Simulation summary

formula	symmetry	case	method	remark	result	experiment
O8SiSn6	#186	uniaxial strain ε = -1% along [0001]	PET-OMat-S (machine-learned potential)	-	volume 19 Å³/atom	unstrained O8SiSn6 (P63mc): volume 18.77 Å³/atom (diffraction)
NTiW	#129	-	PET-OMAD-S (machine-learned potential)	without LO-TO splitting	highest zone-center phonon frequency 552 cm-1	-
AuScZn	#63	cell parameters taken from ScPdZn	DFT-PBEsol	-	mean distance to the nearest neighbour 2.675 Å; mean distance from the Au site to its 11 nearest neighbours 2.814 Å	-
BaO6PbZr2	#63	-	MACE-MPA-0 (machine-learned potential)	-	lowest optical phonon at the zone centre (negative if imaginary) -42.50 cm⁻¹	-
AuAg7InGa	Pm	-	MACE-MPA-0 (machine-learned potential)	-	shear modulus (Hill average) 15.90 GPa; Young's modulus (Hill average) 44.48 GPa; Poisson's ratio (Hill average) 0.399; longitudinal speed of sound in a polycrystal 3.049 km/s; transverse speed of sound in a polycrystal 1.252 km/s; elastic Debye temperature 159.2 K	-
Ge3N8PbSi2	#6	uniaxial strain ε = -3.6% along [010]	DFT-PBE	-	computed band gap 1.0 eV	-
AlB2-type CaGa2	-	-	revPBE	-	volume 24 Å³/atom	-
OSn	#64	-	MACE-MPA-0 (machine-learned potential)	doubtful: it includes the strain energy of another functional's geometry	formation energy -1.3 eV/atom	OSn (P4/nmm): formation enthalpy -285.8 kJ/mol (298 K, Barin thermochemical tables)
Cd2Te3Zn	#119	-3% strain along [001], no Poisson relaxation	DFT-PBEsol	-	computed band gap 0.9 eV	-
MnPb2S3	#12	+1.6% biaxial (100) strain at constant perpendicular cell length	DFT-PBEsol	-	mean distance to the nearest neighbour 2.774 Å; shortest distance from S to its first shell of neighbours 2.619 Å; longest distance from S to its first shell of neighbours 2.982 Å	-
AuPdSn8	#21	+1.5% (001) biaxial strain	DFT-PBE	-	volume 26 Å³/atom	-
BaO6Ru2Sr	#38	+1.5% (100) biaxial strain	revPBE	-	density of states within about 0.2 eV of the Fermi level 0.568 states/eV per atom; spin polarisation near the Fermi level -6.09 %; largest spin moment on one atom 0.437 μB	-
MoS2	-	sheet	DFT-r2SCAN	-	lowest optical phonon at the zone centre (negative if imaginary) 281.0 cm⁻¹	-
MoReS4	#6	+1% strain along [100], no Poisson relaxation	DFT-r2SCAN	-	density of states within about 0.2 eV of the Fermi level 0.508 states/eV per atom	-
InB2N2P	P3m1	-	MS2	doubtful: it includes the strain energy of another functional's geometry	formation energy 0.1 eV/atom	-
Ta3NbSi4	Pmmm	-	PET-OMat-S (machine-learned potential)	-	lowest optical phonon at the zone centre (negative if imaginary) -84.29 cm⁻¹	-